Simulation summary

Ga2Al2SbAs3 [Pmm2, orthorhombic], +1.5% equibiaxial strain in (001), other strain components zero by MACE-MPA-0+D3(BJ) (machine-learned potential) → lowest Γ-point phonon frequency excluding acoustic modes (imaginary reported as negative) 58.56 1/cm
MnCo4Ga3 [R-3m], -3.6% biaxial strain in the (0001) plane by DFT (r2SCAN) (remark: without LO-TO splitting) → highest Γ-point phonon frequency 319 1/cm
Al3P2As [P3m1, trigonal] by DFT (r2SCAN) → hole conductivity effective mass (directional harmonic mean) 0.335 m_e
Sc2Se3 [P21/m] by DFT (PBEsol) (remark: doubtful) → electron effective mass 0.68 m_e
Ti3Cu [Pm-3n] by EAM (force field) → lowest Γ-point phonon frequency excluding acoustic modes (imaginary reported as negative) 67.91 1/cm
SnMn2CuO6 [R3, rhombohedral] by DFT (r2SCAN) → formation energy per atom -1.65 eV atom⁻¹
ordered Ba0.5Ca0.5As [P-6m2, hexagonal], +1% uniaxial strain parallel to [1-100] by hybrid DFT (HSE06) → calculated smallest valence-to-conduction band gap at the same k-point 1.129 eV, energy difference ΔE with respect to the unstrained lattice 0.598 meV per atom, longitudinal stress in uniaxial tension (+) or compression (−) 0.613 GPa
GaCaH5 [F-43m, cubic] by PBEsol+D3 → hole conductivity effective mass (directional harmonic mean) 0.573 m_e
Li2CdGeS2Se2 [C2] by PET-OMAD-S (machine-learned potential) (remark: without LO-TO splitting) → highest Γ-point phonon frequency 394 1/cm
chalcopyrite InAgTe2 by DFT (r2SCAN) → volume 34.1 A^3/atom [experiment: volume = 33.02 Å³/atom (diffraction)]
Ga2Au2MgSr [P-3m1, trigonal] by PET-OMAD-S (machine-learned potential) → lowest Γ-point phonon frequency excluding acoustic modes (imaginary reported as negative) 55.24 1/cm
MgBaTe2 [R-3m, rhombohedral] by BLYP (remark: doubtful: it includes the strain energy of another functional's geometry) → formation energy per atom -1.32 eV atom⁻¹
Zn7Se2S4Te [Cm] by r2SCAN+D3(BJ)-ATM → electron effective mass 0.16 m_e
Ag2RbCsS2 [P4mm, tetragonal] by PET-MAD-S 1.6 (machine-learned potential) → formation energy per atom -0.76 eV atom⁻¹
wurtzite GaP [P6_3mc, hexagonal], -1.5% (11-20) biaxial strain by WC → calculated band gap 1.07 eV [experiment: GaP (P63mc): band gap = 2.19 eV (nanostructure, film, 10 K, photoluminescence excitation)]
CdZnSSe [P-4m2] by r2SCAN+D4 → one-third of the trace of the high-frequency dielectric tensor 6.015, long-wavelength index of refraction (isotropic average) 2.453
Sr3CaS3O [Amm2] by DFT (PBEsol) → hole conductivity effective mass (directional harmonic mean) 0.714 m_e, GH 28.56 GPa, E_Hill 68.92 GPa, highest Γ-point phonon frequency of the simulation cell 312.0 1/cm, mixing energy relative to Sr3CaO4 and Sr3CaS4 in the Cmmm structure 109.2 meV per atom, Hill-averaged Poisson ratio 0.206
zinc-blende CdS [F-43m], +6.75% shear strain between [001] and [110] by DFT (PBEsol) → lowest Γ-point phonon frequency excluding acoustic modes (imaginary reported as negative) 230.3 1/cm
Y3PS2 [Immm, orthorhombic] by hybrid DFT (HSE06) → Debye temperature (elastic) 436.3 K
InAuIrHf [F-43m, cubic] by hybrid DFT (HSE06) → formation energy per atom -0.51 eV atom⁻¹
Zr5C [R-3m, rhombohedral] by SG4 → formation energy per atom -0.31 eV atom⁻¹
InAgAuPd [I-4m2, tetragonal], -2.4% (100) biaxial strain by SevenNet-0 (machine-learned potential) → energy difference ΔE with respect to the unstrained lattice 5.434 meV per atom, average in-plane stress (σxx + σyy)/2 (tensile > 0) -2.115 GPa
AlGaAu3Sb5 [R3m, rhombohedral], lattice fixed to that of In3GaAlSb5 by DFT (PBEsol) (remark: without LO-TO splitting) → highest Γ-point phonon frequency 262 1/cm
CuAu2 [Immm, orthorhombic], lattice fixed to that of Au2Ag by DFT (PBEsol) → electronic DOS in a window of about ±0.2 eV centered on the Fermi energy 0.304 states/eV per atom, average vF 10.40 10⁵ m/s